Simulation summary

At the r2SCAN level, ScNi8In3 (P3m1) shows a magnetization of 0.12 T and an electron spin polarisation at ε_F of -36 %.
At the r2SCAN level, Sc2CSe (R-3m, #166) shows an atomic volume of 16.3 Å^3/atom.
At the r²SCAN+U level, Rb2KUCl8 (P2/m, #10) shows a conduction-band effective mass of 44.00 m_0.
At the r2SCAN level, Ba2Ta5O9 (P4/mmm, #123) shows a resistivity–mean free path product along the worst axis of 279 ×10⁻¹⁶ Ω m².
According to r2SCAN, Sr5VN5 (Pbcm, #57) has an electron effective mass along the b axis of 0.50 m_0, a m_e* along c of 0.59 m_0 and an a-axis electron effective mass of 0.66 m_0.
At the r2SCAN level, Sr3Ni2Sn4 (C2/m, #12) shows a number of 3d electrons per nickel atom in filled states of 9.0, an occupied Ni 3d band centre relative to E_F of -1.64 eV, a number of 5s electrons per tin atom in filled states of 1.6, an occupied Sn 5s band centre relative to E_F of -7.35 eV, a number of 5p electrons per tin atom in filled states of 3.3 and an occupied Sn 5p band centre relative to E_F of -2.23 eV.
According to r²SCAN+rVV10, C6H6NO8PrS (P-1, #2) has an electron mass 5° off the c-axis of 2.6 m_0 and a m_e* at 21° from [1−10] of 25 m_0.
According to r²SCAN+rVV10, Ni2MnTe3 (P21/m) has a formation energy of -0.28 eV per atom.
At the r²SCAN+rVV10 level, Cs2S (P63/mmc) shows an ab-plane effective electron mass of 0.74 m_0 and a m_e* along c of 0.26 m_0.
At the r²SCAN+rVV10 level, YbPb2P2 (R-3m, #166) shows a Bader volume averaged over Yb sites of 16.1 Å^3, a Bader volume averaged over Pb sites of 30.5 Å^3 and a Bader volume averaged over P sites of 27.2 Å^3.
At the HSE06 level, hexagonal CsNiF3 shows a size of the largest magnetic moment inside any nickel atomic sphere of 1.75 μB. When CsNiF3 (P63/mmc) is measured, the ordered moment is 2.26 μB (for Ni, neutron diffraction).
At the r2SCAN level, CsTc(PO4)2 (R-3, #148) shows a size of the Tc NMR quadrupolar coupling C_Q of 36.0 MHz, a position of the highest-frequency peak in the technetium NQR spectrum of 6.00 MHz, an EFG tensor eigenvalue V_zz for P of -4.98 ×10²¹ V/m² and a quadrupole asymmetry parameter for phosphorus of 0.00.